Computed values

| Compound | Symmetry | Case | Method | Remark | Result | measured |
|---|---|---|---|---|---|---|
| HfVS4 (hafnium vanadium sulfide) | P-6m2 | -0.8% biaxial strain in the (0001) plane | PBE+D3(BJ) | - | density of states N(E) averaged over approximately E_F ± 0.2 eV 0.294 states/eV per atom; degree of spin polarisation around E_F -51.02 %; maximum local spin moment 0.808 μ_B; elastic strain energy 1.684 meV/atom; average in-plane stress (tensile positive) -1.718 GPa | - |
| LiInO2 | I41/amd | - | DFT (PBEsol) | - | wavenumber of the lowest-lying optical phonon at the Brillouin zone centre (negative if imaginary) 125.8 cm⁻¹ | - |
| Au | Fm-3m | - | DFT (PBEsol) | - | density of states N(E) averaged over approximately E_F ± 0.2 eV 0.283 states/eV per atom; mean Fermi speed 13.39 10⁵ m/s; G_VRH 24.75 GPa; Young's modulus (Voigt–Reuss–Hill average) 70.94 GPa; elastic modulus C11 194.6 GPa; elastic modulus C12 167.2 GPa | shear modulus 28.5 GPa (polycrystal, hard drawn), Young's modulus 82.7 GPa (wrought), C11 186 GPa (fcc), C12 157 GPa (single crystal, 298 K, adiabatic) |
| Ge2Bi2Te5 | R3m | +2.25% biaxial strain in the (0001) plane | rSCAN | - | effective mass of electrons 0.34 m_e | - |
| C15 MgCu2 | - | at 5 GPa | RPBE | without LO-TO splitting | highest optical phonon frequency at Γ 337 cm⁻¹ | - |
| PtPdSi2 (platinum palladium silicide) | Pmn2_1 | +2.4% uniaxial strain along [100] | r2SCAN meta-GGA | - | density of states N(E) averaged over approximately E_F ± 0.2 eV 0.209 states/eV per atom | - |
| trigonal Te | P3_121 | - | PET-OMat-S (machine-learned potential) | - | atomic volume 35.2 Å³/atom | volume 33.99 Å³/atom (diffraction) |
| In6PAs5 | P3m1 | - | DFT (PBEsol) | - | ΔH_f -0.19 eV per atom | - |
| wurtzite AlSb | - | +2.4% biaxial strain in the (0001) plane | CHGNet 0.3.0 (machine-learned potential) | - | atomic volume 30.7 Å³/atom | unstrained AlSb (F-43m): volume 28.86 Å³/atom (diffraction) |
| CdP2 (cadmium phosphide) | I4_122 | +4.5% shear strain between [110] and [001] | DFT (PBE) | - | reciprocal of the direction-averaged inverse hole effective mass 0.546 m_e | - |
| zincblende InAs | - | -0.8% biaxial strain in the (001) plane | DFT-LDA | without LO-TO splitting | highest optical phonon frequency at Γ 217 cm⁻¹ | unstrained InAs (F-43m): highest zone-centre phonon 214.8 cm⁻¹ |
| intermetallic TiCo | P-6m2 | - | DFT (PBE) | - | density of states N(E) averaged over approximately E_F ± 0.2 eV 1.342 states/eV per atom; mean Fermi speed 2.255 10⁵ m/s | - |
| Cd3In2SnO8 | Cm | - | MACE-MPA-0 (machine-learned potential) | - | G_VRH 30.89 GPa; Young's modulus (Voigt–Reuss–Hill average) 85.19 GPa; Poisson's ratio (Hill) 0.379; polycrystalline P-wave velocity 4.939 km s⁻¹; S-wave velocity of the polycrystalline material 2.181 km s⁻¹; θ_D from elastic constants 298.1 K | - |
| B4N3P | R-3m | +1.5% shear strain between [1-100] and [11-20] | DFT-LDA | - | calculated bandgap 2.30 eV | - |
| In4SbBi3 | Pmma | - | DFT (PBE) | - | calculated bandgap 0.00 eV | - |
| Ga4Al2P5As | Pmm2 | - | r2SCAN meta-GGA | - | reciprocal of the direction-averaged inverse hole effective mass 0.259 m_e | - |